Computed values

| formula | symmetry | case | method | enthalpy of formation [eV per atom] | experimental value |
|---|---|---|---|---|---|
| SrB2O3F2 | P21 | - | r2SCAN | -3.19 | - |
| CaGeO₅Zr | C2/c | - | PBE | -2.72 | - |
| ILa₂Ni₂ | Cmmm | - | r2SCAN | -0.64 | - |
| chalcopyrite AgInTe₂ | - | - | r2SCAN+rVV10 | -0.33 | formation enthalpy = -115.1 kJ/mol, or -0.2982 eV/atom (powder, 298 K, solid-state EMF at 420-489 K) |
| antiperovskite Ca₃OSn | Pm3̄m | - | r2SCAN | -1.81 | - |
| N₂Pa | C2/m | - | r2SCAN | -1.49 | - |
| BeMnZr | Imma | - | r2SCAN+rVV10 | -0.12 | - |
| BaSnF4 | P4/nmm | - | r2SCAN | -3.34 | - |
| Mn2Zn4As2Te3 | I-4m2 | - | r2SCAN+rVV10 | -0.43 | - |
| Br₂I₃Nb | P1̄ | - | r2SCAN+rVV10 | -0.71 | - |
| Mn₄S₈Ti | C2/m | - | PBEsol | -0.78 | - |
| BaHgZn | P6₃/mmc | no spin | r2SCAN | -0.41 | - |
| F₆PbTh | I4₁/amd | - | r2SCAN+rVV10 | -3.71 | - |
| F₆Na₃Rh | Fddd | - | r2SCAN | -2.49 | - |
| GaSe₈Zr₄ | F4̄3m | - | PBE | -1.21 | - |
| K4Co3F12 | C2/m | - | r2SCAN+U | -2.64 | - |
| Cr₂NiS₄ | P2₁/m | - | r2SCAN+rVV10 | -0.86 | - |
| chalcostibite CuS₂Sb | - | - | r2SCAN+D4 | -0.33 | formation enthalpy = -127 kJ/mol (at 298 K, by electromotive force measurements) |
| CaHg₂ | Fd3̄m | - | PBE | -0.33 | CaHg2 (phase not stated): formation enthalpy = -169 kJ/mol (298 K, Knudsen effusion mass spectrometry) |
| Fe₄RuZr | F4̄3m | - | r2SCAN | -0.13 | - |
| AcCsHgTe₃ | Cmcm | - | r2SCAN | -1.29 | - |
| ordered CaCd₁.₅Zn₀.₅ | R3̄m | - | r2SCAN | -0.31 | - |
| K₂N₃NaO₉ | P3₁ | - | r2SCANh | -1.00 | - |
| Re₃V | Ama2 | no spin | PBE | -0.11 | - |